DFT-PBEsol run on YPtAg2 (I4/mmm, no. 139) finished: cell volume per atom = 18.2 A^3/atom
DFT-PBEsol run on Zr3W2 (Fmmm) (remark: doubtful: it relaxed to a cell whose proportions differ from the given one's by over 8%) finished: cell volume per atom = 19.1 A^3/atom
DFT-PBEsol run on SrNiCu2 (R3m, no. 160) finished: cell volume per atom = 18.6 A^3/atom
DFT-r2SCAN run on Ti3GaO (Cmcm, no. 63) finished: cell volume per atom = 13.4 A^3/atom
vdW-DF3-opt1 run on Zr3Ti3CoSeS (P-6, no. 174) finished: cell volume per atom = 16.3 A^3/atom
vdW-DF-C09 run on α-PtO2 (P-3m1, no. 164) finished: cell volume per atom = 11.2 A^3/atom
DFT-r2SCAN run on LaRhSn2 (P21/m, no. 11) finished: cell volume per atom = 23.8 A^3/atom
DFT-r2SCAN run on Pb2Ti4O9F2 (C2/m, no. 12) finished: cell volume per atom = 12.5 A^3/atom
DFT-PBEsol run on Zr3Pd4Sb4 (I-42m, no. 121) finished: cell volume per atom = 22.4 A^3/atom
DFT-HSE06 run on TaCrMo4C4 (P2/m, no. 10) (remark: doubtful) finished: cell volume per atom = 11.4 A^3/atom
DFT-r2SCAN run on La2NiAl4Ge2 (I4/mmm, no. 139) finished: cell volume per atom = 20.2 A^3/atom
DFT-PBEsol run on Ag8Zn2Ga (C2/m, no. 12) finished: cell volume per atom = 16.1 A^3/atom
PET-OMat-S (machine-learned potential) run on Fe3Pt2Ni (C2/m, no. 12) finished: cell volume per atom = 13.2 A^3/atom
mBEEF run on Mg3HgTeSe3 (R3m, no. 160) finished: cell volume per atom = 28.6 A^3/atom
r2SCAN+D4 run on Mg2Cd3S3Se2 (R3m) finished: cell volume per atom = 25.4 A^3/atom
PET-OMat-S (machine-learned potential) run on Au3TaSe2S2 (Cmm2) finished: cell volume per atom = 28.5 A^3/atom
r2SCAN+D3(BJ) run on MgLuAlO4 (R3m) finished: cell volume per atom = 11.4 A^3/atom
PET-OMAD-S (machine-learned potential) run on Zr2ZnN (Cmcm, no. 63) finished: cell volume per atom = 15.2 A^3/atom
DFT-PBEsol run on TiRu2NiAl2 (P4mm, no. 99) finished: cell volume per atom = 13.1 A^3/atom
SevenNet-l3i5+D3(BJ) (machine-learned potential) run on CsLiTeCl6 (P312) finished: cell volume per atom = 32.0 A^3/atom
DFT-HSE06 run on Cs2Rb2Ag3AuS2Se2 (P1, no. 1) (remark: doubtful: the cells may differ in a second way, such as a distortion that only some of them made, so their differences needn't come from the stated change) finished: cell volume per atom = 39.1 A^3/atom
r2SCAN+SOC run on BaMg5Pt2 (Immm, no. 71) finished: cell volume per atom = 23.6 A^3/atom
HSE06+D3 run on AlInBr6 (C2, no. 5) finished: cell volume per atom = 30.5 A^3/atom
DFT-r2SCAN run on Fe2P-type Pt2Ge finished: cell volume per atom = 15.5 A^3/atom
DFT-r2SCAN run on IrB (P4/nmm, no. 129) finished: cell volume per atom = 10.7 A^3/atom
DFT-r2SCAN run on Ga8S8TeSe3 (Pmm2, no. 25) finished: cell volume per atom = 25.2 A^3/atom
DFT-r2SCAN run on WCrB2 (I41md) finished: cell volume per atom = 9.3 A^3/atom
SG4 run on TiTa (P4/nmm, no. 129) finished: cell volume per atom = 17.2 A^3/atom
DFT-PBEsol run on β-quartz SiO2 finished: cell volume per atom = 13.9 A^3/atom; vs measured: volume 13.23 Å³/atom (diffraction)
EAM (force field) run on CoAg3Cu2 (C2/m) finished: cell volume per atom = 14.7 A^3/atom
SevenNet-0 (machine-learned potential) run on CrRh2 (Cmcm) (remark: doubtful: it relaxed to a cell whose proportions differ from the given one's by over 8%) finished: cell volume per atom = 13.4 A^3/atom
DFT-PBEsol run on Mg2Cd4Se2S3Te (Cm, no. 8) finished: cell volume per atom = 26.7 A^3/atom